Computed values

At the r2SCAN level, CaCuY (space group #107) shows an E_f of -0.06 eV atom⁻¹.
According to r2SCAN+U+rVV10, Br6MnRb2Sn (space group #225) has an abs(m_spin) on Mn (SOC) of 4.50 μB.
According to r2SCAN+rVV10, vanadium(V) oxide (space group #12) has a computed smallest direct band-gap energy E_g,dir of 2.06 eV. In experiments on V2O5 (Pmmn), the smallest direct gap is 2.3 eV (powder, diffuse reflectance).
According to r2SCAN, HfMn4Zr (space group #186) has an abs(m_spin) on Hf (SOC) of 0.23 μB and an abs(m_spin) on Zr (SOC) of 0.30 μB.
At the r2SCAN+U level, F6Na2Np (space group #150) shows a V_zz(Na) of 0.83 ×10²¹ V/m², a η_Q(Na) of 0.10, a size of the Na NMR quadrupolar coupling C_Q of 2.09 MHz and a maximum sodium nuclear quadrupole resonance (NQR) frequency of 1.05 MHz.
According to r2SCAN, Al2GaZr2 (space group #43) has an average Bader charge of Zr of 1.11 e, an average Bader charge of Ga of -1.43 e and an average Bader charge of Al of -0.39 e.
According to r2SCAN, cesium manganese ferrocyanide (space group #225) has an energy above the ground-state hull of 0.0 meV per atom, an atomisation energy per atom of 5.51 eV atom⁻¹ and a density ρ of 3.07 g/cc.
At the r2SCAN+rVV10 level, F2N2Sn (space group #8) shows a computed smallest direct band-gap energy E_g,dir of 3.82 eV and a bandgap calculated with spin–orbit coupling (SOC) of 3.17 eV.
At the r2SCAN level, La2PPd4Si3 (space group #99) shows a lanthanum 5d density of states at the Fermi energy per eV per lanthanum atom of 0.55, a lanthanum 4f density of states at the Fermi energy per eV per lanthanum atom of 0.080, a palladium 4d density of states at the Fermi energy per eV per palladium atom of 0.30, a silicon 3p density of states at the Fermi energy per eV per silicon atom of 0.37 and a phosphorus 3p density of states at the Fermi energy per eV per phosphorus atom of 0.22.
According to r2SCAN, BSiTi4 (space group #124) has a single-crystal elastic constant C11 of 279 GPa, a single-crystal elastic constant C12 of 103 GPa, a single-crystal elastic constant C13 of 90.1 GPa, a single-crystal elastic constant C33 of 296 GPa, a single-crystal elastic constant C44 of 123 GPa and a single-crystal elastic constant C66 of 104 GPa.
At the HSE06 level, C28H22CuN4O6 (space group #2) shows a size of the largest magnetic moment inside any copper atomic sphere of 0.75 μB.
According to r2SCAN, CuRu5Si4 (space group #123) has a spectral position of the reflectivity minimum of 450 nm and a minimum reflectance of the dip of 41 %.